Simulation summary

formula & space group & case & method & remark & bulk modulus B0 [GPa] & experiment \\
\hline
zinc-blende GaBi & F-43m & - & DFT-PBEsol & - & 42 & - \\
zinc-blende GaN & F-43m & - & DFT (LDA) & - & 202 & GaN (P63mc): bulk modulus 200 GPa \\
ordered Cd0.6Hg0.2Zn0.2Se & Cm & - & Stillinger-Weber (force field) & - & 56 & - \\
HfVCl8 & P2 & - & PET-OMat-S+D3(BJ) (machine-learned potential) & - & 12 & - \\
HfCoSi & F-43m & - & DFT-PBEsol & - & 166 & - \\
Ba2YNbO6 & Fm-3m & - & DFT-PBE & - & 135 & - \\
SnZrO3 & Pm-3m & external pressure of 5 GPa & PET-MAD-S 1.6 (machine-learned potential) & - & 186 & - \\
ordered Ta0.5Nb0.5N & Pmma & - & DFT-PBEsol & - & 353 & - \\
Zn3SSeTe & P3m1 & - & Stillinger-Weber (force field) & - & 91 & - \\
MoSeTe & P63mc & - & rev-vdW-DF2 & - & 46 & - \\
ordered NaTa0.5Nb0.5O3 & P4/mmm & - & DFT-PBE & - & 188 & - \\
Bi2FeAlO6 & R3 & - & SevenNet-0 (machine-learned potential) & not the ground state & 70 & - \\
GaP & - & using the InP cell parameters & PBE+D3(BJ) & - & 20 & unstrained GaP (zincblende, F-43m): bulk modulus 88 GPa \\
bcc Fe & - & - & DFT-PBEsol & - & 229 & bulk modulus 168 GPa \\
PVO4 & I41/a & - & PET-OMAD-S (machine-learned potential) & - & 201 & - \\
NaLiGe2 & C2 & - & PET-OMAD-S (machine-learned potential) & - & 32 & - \\
Ti5NbN6 & P-3m1 & - & GFN1-xTB (tight binding) & - & 236 & - \\
YCdInO4 & R3m & - & SevenNet-0 (machine-learned potential) & - & 112 & - \\
ordered Zn0.5Hg0.5Se0.5Te0.5 & Pmm2 & - & PET-OMat-S (machine-learned potential) & - & 42 & - \\
Al2GeO5 & Pnma & - & rigid-ion Morse (force field) & - & 163 & - \\
BaTi2Sb2S & P4/mmm & - & PET-OMat-S (machine-learned potential) & - & 58 & - \\
ordered Sc0.5In0.5N & C2/m & - & SevenNet-l3i5+D3(BJ) (machine-learned potential) & - & 192 & - \\
Fe2CoPt3Ni2 & Pmmm & - & EAM (force field) & - & 193 & - \\
Ga7PAs6 & R3 & - & DFT-PBEsol & - & 72 & - \\